First-principles data

crystal  space group  case  method  remark  result  lab value
orthorhombic Si2CGe  Pmm2, no. 25  substitutional oxygen impurity at the carbon site, 1 out of 8  r2SCAN meta-GGA  -  cell length a 3.520 Å; lattice parameter b 3.571 Å; unit cell dimension c 4.994 Å; doped-site bond distance d_avg, averaged over the 4 nearest neighbours 2.345 Å; lattice volume change on a per-atom basis 0.907 %  -
monoclinic Sn6Ge3PbSi2  C2, no. 5  -  r2SCAN meta-GGA  doubtful: it includes the strain energy of another functional's geometry  ΔE_mix vs. P-4m2 Sn2GeSi and P-4m2 Sn2GePb 6.496 meV per atom  -
ThSi2-type BaGe2  I41/amd  -  BLYP  -  computed energy band gap 0.0 eV  BaGe2 (orthorhombic, Pnma): band gap = 1.0 eV
hexagonal Cu2SnBi intermetallic  P-6m2, no. 187  -  optB88-vdW  -  lowest zone-center optical phonon frequency (negative if imaginary) 72.96 cm^-1  -
TaSnSe4  P-3m1  neutral Sn vacancy, 24-atom cell  PBE+D3(BJ)  -  electronic density of states near the Fermi level (within about 0.4 eV) 0.628 states/eV per atom  -
orthorhombic hafnium germanate  Cmmm, no. 65  -  GGA-PBEsol  -  cell length a 6.535 Å; lattice parameter b 6.652 Å; unit cell dimension c 3.050 Å  -
rhombohedral GeSb2Se4  R3m, no. 160  -  r2SCAN meta-GGA  doubtful: it includes the strain energy of another functional's geometry  ΔH_f -0.2 eV atom⁻¹  -
cubic niobium monocarbide  F-43m, no. 216  (110) face, slab thickness = 8.5 Å  r2SCAN meta-GGA  doubtful: it includes the strain energy of another functional's geometry  surface energy per unit area 2.1 J/m^2  NbC (Fm-3m): mean surface energy = 2.35 J/m²
InS  R3m  -  PBE+D3(BJ)  -  cell length a 3.885 Å; unit cell dimension c 24.09 Å; mass density 4.649 g cm⁻³; mean distance to the closest neighbouring atom 2.535 Å; average layer spacing d_avg 8.028 Å  InS (Pnnm): density = 5.18 g/cm³
tetragonal ordered AlP0.5As0.5  P-4m2, no. 115  -  r2SCAN meta-GGA  -  hole effective mass m_h* harmonically averaged over directions 0.312 m₀  -
rock-salt lutetium mononitride  -  (001) face, slab thickness = 11.9 Å  WC  doubtful: it includes the strain energy of another functional's geometry  surface energy per unit area 1.3 J/m^2  -
HfNbSiGeO8  I-4m2  N substituting for O (next to 1 Si), 4.17% N  DFT-LDA  -  electronic density of states near the Fermi level (within about 0.4 eV) 0.225 states/eV per atom  -
orthorhombic NbWO4 (niobium tungsten oxide)  Cmmm, no. 65  (100) face, slab thickness = 7.0 Å  PET-OMAD-S (machine-learned potential)  -  surface energy per unit area 1.6 J/m^2  -
diamond-cubic Ge  Fd-3m  -  r2SCAN meta-GGA  -  volume per atom 23 Å^3/atom  volume = 22.63 Å³/atom (298 K, diffraction)
monoclinic ordered Zr0.5Ti0.5O2  P21, no. 4  -  GGA-PBEsol  -  volume per atom 11 Å^3/atom  -
monoclinic TiZrHfSiO8  P2, no. 3  -  GGA-PBEsol  doubtful  hole effective mass m_h* harmonically averaged over directions 2.885 m₀  -
K2PtH4  I4/mmm  (100) surface, 11.3 Å film  GGA-PBEsol  -  distance between the top and bottom atomic planes of the slab 10.63 Å; shortest interatomic distance d_min 1.636 Å  -
tetragonal TaCo2Ag intermetallic  P4/mmm, no. 123  substitutional vanadium impurity at the tantalum site, with 12.5% vanadium  GGA-PBE  -  cell length a 4.006 Å; unit cell dimension c 3.378 Å; doped-site bond distance d_avg, averaged over the 12 nearest neighbours 2.654 Å; lattice volume change on a per-atom basis -0.843 %  -
beta-cobalt  -  (001) face, slab thickness = 12.1 Å  revPBE  -  electronic density of states near the Fermi level (within about 0.2 eV) 1.091 states/eV per atom; spin polarization P close to the Fermi level -74.38 %; highest spin moment of any atom 1.842 μ_B  -
beta-tin-type indium(III) antimonide  -  -  PW91  -  volume per atom 29 Å^3/atom  InSb (F-43m): volume = 34.12 Å³/atom (diffraction)
GeSi2C2Sn  P3m1  Ga substituting for Ge, 1 in 4  WC  doubtful: it includes the strain energy of another functional's geometry  substitution energy -0.1 eV  -
alpha-magnesium hydride  -  (001) face, slab thickness = 9.0 Å  r²SCAN+D4  -  EA 1.7 eV  -
rhombohedral ordered Mg0.5Zn0.5O  R-3m, no. 166  (10-10) face, slab thickness = 3.5 Å  GGA-PBEsol  -  computed energy band gap 1.4 eV  Mg0.5Zn0.5O (alloy, P63mc): band gap = 4.5 eV (film)
Zn3O2S  Imm2  (100) surface, 3.5 Å film  HSE06@PBE  -  IP 7.5 eV  -